{"compound": "Bi₄Pt₄Ti₃", "space_group": "I4̄2m", "method": "PET-OMAD-S (machine-learned potential)", "cell volume per atom [A^3/atom]": 22.5}
{"compound": "CdB₂O₃F₂", "space_group": "P31m", "method": "SCAN+rVV10", "cell volume per atom [A^3/atom]": 9.0}
{"compound": "HgCdS₂", "space_group": "Pna2₁", "system": "+0.75% biaxial strain in the (001) plane", "method": "Stillinger-Weber (force field)", "cell volume per atom [A^3/atom]": 25.2}
{"compound": "Sn₂Pb₃Se₅", "space_group": "I4/mmm", "system": "+0.5% biaxial strain in the (001) plane", "method": "MACE-MPA-0 (machine-learned potential)", "cell volume per atom [A^3/atom]": 29.5}
{"compound": "PbSi₅", "space_group": "Fmm2", "system": "-3% uniaxial strain along [100]", "method": "DFT (PBEsol)", "cell volume per atom [A^3/atom]": 23.8}
{"compound": "AgTi₂", "space_group": "I4/mmm", "system": "-0.75% uniaxial strain along [001]", "method": "EAM (force field)", "cell volume per atom [A^3/atom]": 17.9}
{"compound": "In₂Sc₂P₃F₃", "space_group": "C2", "system": "+3% uniaxial strain along [010]", "method": "PET-MAD-S 1.6 (machine-learned potential)", "cell volume per atom [A^3/atom]": 20.5}
{"compound": "AlB4Sb3P2", "space_group": "Fmm2", "method": "rev-vdW-DF2", "cell volume per atom [A^3/atom]": 19.8}
{"compound": "Hf₂WTaC₄", "space_group": "C2/m", "method": "HSE06 hybrid DFT", "cell volume per atom [A^3/atom]": 11.4}
{"compound": "Sc2Te3", "space_group": "Fddd", "experiment": "volume = 29.41 Å³/atom (298 K, diffraction)", "method": "PET-OMAD-S (machine-learned potential)", "cell volume per atom [A^3/atom]": 28.5}
{"compound": "PbGe₂SSe₂", "space_group": "Imm2", "system": "at 2 GPa", "method": "r2SCAN meta-GGA", "cell volume per atom [A^3/atom]": 23.7}
{"compound": "Al₂Co₅Ti₃", "space_group": "P4/mmm", "system": "+1.2% biaxial strain in the (001) plane", "method": "PET-OMat-S (machine-learned potential)", "cell volume per atom [A^3/atom]": 12.8}
{"compound": "Y3IrAl3SnGe", "space_group": "P-6", "system": "-1.5% uniaxial strain along [11-20]", "method": "MACE-MPA-0 (machine-learned potential)", "cell volume per atom [A^3/atom]": 20.8}
{"compound": "AuFe₄Nb₅", "space_group": "P4/mmm", "method": "DFT (PBEsol)", "cell volume per atom [A^3/atom]": 14.6}
{"compound": "Au₂VTi₃", "space_group": "Cm", "method": "DFT (PBEsol)", "cell volume per atom [A^3/atom]": 15.9}
{"compound": "AgCu₇", "space_group": "P6̄m2", "method": "SevenNet-l3i5 (machine-learned potential)", "cell volume per atom [A^3/atom]": 12.6}